Simulation summary

At the DFT-PBEsol level, HgCdSe2 (space group R3m) (remark: without LO-TO splitting) shows a top zone-centre optical mode of 185 1/cm. At the PET-MAD-S 1.6 (machine-learned potential) level, HfNb2C2 (space group R-3m) (remark: without LO-TO splitting) shows a top zone-centre optical mode of 610 1/cm. At the PET-OMAD-S (machine-learned potential) level, Y2Sc2CSn2 (space group I4/mmm) (remark: without LO-TO splitting) shows a top zone-centre optical mode of 459 1/cm. According to r2SCAN+D3(BJ)-ATM, BaCu2GeS4 (space group P3121) (at 3 GPa) (remark: without LO-TO splitting) has a top zone-centre optical mode of 415 1/cm. At the DFT-HSE06 level, CdSnZn2Te4 (space group I-4) (uniaxially strained by +0.75% along [001]) (remark: without LO-TO splitting) shows a top zone-centre optical mode of 168 1/cm. According to DFT-r2SCAN, KTlS3 (space group Cmc21) (remark: without LO-TO splitting) has a top zone-centre optical mode of 459 1/cm. At the MACE-MPA-0+D3(BJ) (machine-learned potential) level, Bi3S3O2 (space group I4/mmm) (remark: without LO-TO splitting) shows a top zone-centre optical mode of 569 1/cm. According to DFT-PBEsol, Cd5Hg2S6Se (space group Imm2) (+2% [100] uniaxial strain, lateral dimensions fixed) (remark: without LO-TO splitting) has a top zone-centre optical mode of 274 1/cm. At the DFT-r2SCAN level, Mg3Y (space group Pm-3m) (remark: without LO-TO splitting) shows a top zone-centre optical mode of 232 1/cm. At the PET-OMat-S (machine-learned potential) level, Sc3Pt2Au (space group P4/mmm) (remark: without LO-TO splitting) shows a top zone-centre optical mode of 255 1/cm. At the PET-OMAD-S (machine-learned potential) level, Zn3Se2Te (space group P3m1) (remark: without LO-TO splitting) shows a top zone-centre optical mode of 234 1/cm. According to PET-OMAD-S+D3(BJ) (machine-learned potential), KNaCu2Se2 (space group P-3m1) (-3% biaxial strain in the (0001) plane) (remark: without LO-TO splitting) has a top zone-centre optical mode of 276 1/cm. According to DFT-PBEsol, ZrNiAgAl (space group P-3m1) (remark: without LO-TO splitting) has a top zone-centre optical mode of 326 1/cm. According to rigid-ion Morse (force field), NiAs-type BaO (space group P63/mmc) (+2% biaxial strain in the (10-10) plane) (remark: without LO-TO splitting) has a top zone-centre optical mode of 448 1/cm. In experiments on unstrained BaO (Fm-3m), the highest zone-centre phonon is 146 cm⁻¹ (infrared TO mode). At the DFT-HSE06 level, WCoPt (space group Imm2) (remark: without LO-TO splitting) shows a top zone-centre optical mode of 244 1/cm. According to PET-OMAD-S (machine-learned potential), LaPtP (space group P-6m2) (remark: without LO-TO splitting) has a top zone-centre optical mode of 278 1/cm.